Computed values

We ran r²SCAN+rVV10 on Ba1 H1 In1 Sn1 (space group P3m1) and found that its volume is 26.3 Å³/atom. When ZrCl (space group P-3m1) is calculated with optB86b-vdW, the density is 4.79 g/cm³, the energy above competing phases is 50 meV/atom and the states at Fermi level is 0.70 per eV per atom. We ran G0W0@r²SCAN on Bi1 Cl6 Tl1 (space group C2/m) and found that its computed band gap by G0W0 is 3.11 eV. We ran VASP (PBEsol) on Si with 4×10¹⁴ cm⁻³ Ga at +0.45% strain (remark: the next with an even envelope) and found that its splitting to the next level is 30.3 meV. When rhodium on the (111) face of iridium (temperature 100 °C, pressure 100 Pa) is calculated with our DFT code (PBE), the lowest exchange energy with the second layer is -0.02 eV, the barrier of O + H is 1.04 eV, the barrier of OH + H is 0.81 eV and the log10 of the cleaning time in seconds is 0.26. When −3%-strained Si-face 3C-SiC(111) terminated with H, OLi and SH in a 1:1:1 ratio is calculated with HSE06, the ionisation potential is 4.59 eV. We ran r2SCAN on Ac1 B1 O3 (space group P21/m) and found that its density is 6.78 g/cm³, its energy above competing phases is 16 meV/atom and its cohesive energy is 7.00 eV/atom. When Ca1 F6 Sr1 Zn1 (space group Cmcm) is calculated with r2SCAN, the formation energy is -3.64 eV/atom. We ran band alignment (HSE06, as a correction to r²SCAN+rVV10) on the Cl2 Ga1(001) surface (space group Pnna) (against: Si) and found that its barrier for electrons from silicon by HSE06 at the most stable face is 1.28 eV, its barrier for holes from silicon by HSE06 at the most stable face is 2.13 eV and its limiting barrier from silicon by HSE06 is 1.28 eV. We ran r²SCAN+rVV10 on Ba3 O1 Pt1 (space group Cmcm) and found that its formation energy is -1.40 eV/atom. We ran r2SCAN on Ca1 O3 Pb1 (space group Pnma) and found that its density is 7.17 g/cm³, its energy above competing phases is 17 meV/atom and its cohesive energy is 4.63 eV/atom. We ran HSE06 on WO3 (space group P63cm) and found that its computed band gap is 3.23 eV. In experiments on WO3 (P21/c), the band gap is 2.7 eV. When the Ag1 K1 Pd2(0001) surface (space group R-3m) is calculated with r2SCAN, the surface energy is 0.64 J/m2. We ran PBE on the inverse perovskite La3InN(110) surface and found that its work function is 2.23 eV. When Ra2LaTaO6 (space group I4/m) is calculated with r2SCAN, the computed least direct gap is 4.08 eV. We ran RPBE on the Ce1 Ga3 Pd2(10-10) surface (space group P6/mmm) and found that its energy of CH4's fragments side by side in RPBE is 0.67 eV. When B2 ScRu is calculated with r2SCAN, the volume is 16.3 Å³/atom. Experimentally, it has a volume of 16.43 Å³/atom (diffraction). We ran HSE06 on La1 Se2 Tl1 (space group R-3m) and found that its computed band gap is 2.09 eV. We ran HSE06 on LiScO2 (space group I41/amd) and found that its computed band gap is 5.72 eV. When alpha-ZrNI (space group Pmmn) is calculated with HSE06, the computed least direct gap is 2.19 eV. We ran PBEsol against the same mixture on Ba2Sc2O5 (space group Ima2) (compare: mixture) and found that its energy in PBEsol above the mixture of its competing phases is 30 meV per atom. We ran r2SCAN on Mg2 Nd1 Ru1 (space group Cmcm) and found that its formation energy is -0.13 eV/atom. We ran r²SCAN+D4 on Cl1 Li1 Mo1 O3 (space group P21/m) and found that its volume is 14.7 Å³/atom. We ran our DFT code (PBEsol) on InSe monolayer with 3 extra O and 1 extra Se (model 854622) and found that its energy from the start is -5.73 eV.